Simulation summary

trigonal Ba₆NiCu (space group P3̄1c); HSE06; bulk modulus K: 12 GPa
monoclinic Ag₃TeSe₄ (space group C2/m); PBEsol; formation energy per atom: -0.04 eV atom⁻¹
hexagonal CsVCl3 (space group P63/mmc); PBEsol+DMFT; calculated bandgap energy: 3.26 eV
TbAgS2 (space group R-3m); HSE06; max. atomic spin moment ms: 5.891 μ_B
tetragonal ScNbRuIn (space group P4mm), ε = +1.6% along [100], all other strain components zero; r²SCAN; electronic density of states near the Fermi level (within about 0.2 eV): 0.770 states/eV per atom; average vF: 2.441 10⁵ m/s; E(ε) − E(0): 3.378 meV atom⁻¹; uniaxial stress σ (positive in tension): 3.804 GPa
AuCuS (space group Cmcm); PBEsol; electronic density of states near the Fermi level (within about 0.2 eV): 0.074 states/eV per atom
trigonal Ni₂AuIn₂ (space group P3m1), pressurized to 16 GPa; HSE06; calculated bandgap energy: 0.00 eV
cubic VMnFeGa (space group F4̄3m), under uniaxial strain of +1.2% in the [111] direction; rVV10; μ_orb of the most magnetic element: 0.031 μ_B; E(ε) − E(0): 1.734 meV atom⁻¹; uniaxial stress σ (positive in tension): 3.746 GPa
cubic IrPd₃ (space group Pm3̄m), with the lattice vectors of IrRh₃; PBEsol; bulk modulus K: 319 GPa
triclinic ordered Al₀.₇₅Ga₀.₂₅PS₃Se (space group P1), ε_biax = +1% in the (001) plane; PBEsol; electron band mass: 0.75 m0
rock-salt yttrium monotelluride (space group Fm3̄m); HSE06; mean atomic volume: 28.8 A^3/atom; vs lab value: volume 28.30 Å³/atom (diffraction)
WV3O8 (space group Cmmm), +2% biaxial strain in the (001) plane, other dimensions held; PET-OMat-S (machine-learned potential); E(ε) − E(0): 10.58 meV atom⁻¹; average in-plane stress (σxx + σyy)/2 (tensile > 0): 7.317 GPa
weberite-type Gd₃NbO₇ (space group C222₁), strained +4.5% in shear between [010] and [100]; PBEsol; net magnetic moment μ: 1.91 μB/atom
orthorhombic Mn₃Cu (space group Pmmn), under uniaxial strain of -0.75% in the [001] direction; PBEsol+DMFT; largest long-lived d-shell local moment in the paramagnetic state: 1.007 μ_B; maximum instantaneous local moment of a d shell: 2.309 μ_B; quasiparticle mass enhancement: 2.109
rhombohedral stannic sulfide (SnS₂) (space group R3̄m), pressurized to 4 GPa; rev-vdW-DF2; mean atomic volume: 20.9 A^3/atom
orthorhombic IGZO (ZnInGaO₄) (space group Imma); HSE06; formation energy per atom: -1.73 eV atom⁻¹
cubic TiMnPtTl (space group F4̄3m); WC (remark: doubtful); electronic density of states near the Fermi level (within about 0.2 eV): 1.279 states/eV per atom; average vF: 2.309 10⁵ m/s; spin polarization P close to the Fermi level: -55.36 %; max. atomic spin moment ms: 3.293 μ_B
orthorhombic La₂LuSn₂ (space group Immm); HSE06; mean atomic volume: 31.7 A^3/atom
hcp Al (space group P63/mmc), +0.8% uniaxial strain along [0001]; LDA (remark: doubtful: the k-mesh, or the interpolation on it, may be too coarse); mean atomic volume: 16.0 A^3/atom; vs lab value: unstrained Al (Fm-3m): volume 16.41 Å³/atom (diffraction)
Ta2Mo5 (space group R-3m); r²SCAN; lattice parameter a: 4.507 Å; lattice parameter c: 19.42 Å; mass density: 12.27 g/cm^3; mean nearest-neighbor separation: 2.721 Å
YRhH6 (space group R-3m), -1% uniaxial strain along [0001]; HSE06; calculated bandgap energy: 1.95 eV
orthorhombic Nb₃Ru₅Ni₄ (space group Pmmm); PBEsol; electronic density of states near the Fermi level (within about 0.4 eV): 0.838 states/eV per atom
C12Cl8N4S2 (space group C2/m); HSE06+D3(BJ) (remark: doubtful); harmonic average of the effective mass of holes over crystal directions: 4.034 m0
rhombohedral ordered Si₂.₅Ge₁.₅C (space group R3m); SOGGA (remark: doubtful: it includes the strain energy of another functional's geometry); formation energy per atom: 0.34 eV atom⁻¹
tetragonal LiHg₂GaSe₄ (space group I4̄); vdW-DF3-opt2; harmonic average of the effective mass of holes over crystal directions: 0.201 m0
tetragonal Li₄PtO₄ (space group I4/m); BEEF-vdW (remark: doubtful: it relaxed to a cell whose proportions differ from the given one's by over 8%); electronic density of states near the Fermi level (within about 0.2 eV): 1.125 states/eV per atom
orthorhombic Sc₄Al₃Ge (space group Pmm2); MACE-MPA-0 (machine-learned potential); formation energy per atom: -0.50 eV atom⁻¹
rhombohedral SrCr₄Se₈ (space group R3̄m), nonmagnetic calculation; MN15-L; electronic density of states near the Fermi level (within about 0.4 eV): 1.352 states/eV per atom
orthorhombic Li₂SiS₃ (space group Cmc2₁); HSE06; formation energy per atom: -1.15 eV atom⁻¹
Ti2Cr (space group I4/mmm), -3% biaxial strain in the (001) plane; LDA; calculated bandgap energy: 0.00 eV
Y4Co3Pt (space group P4/mmm); PBEsol+SOC; net magnetic moment μ: 0.15 μB/atom
orthorhombic Ta₂MoO₈ (space group Cmm2), ε_biax = +2.4% in the (100) plane; MS2 (remark: doubtful: the k-points may have missed a band edge, or a crossing of bands); electron band mass: 2.57 m0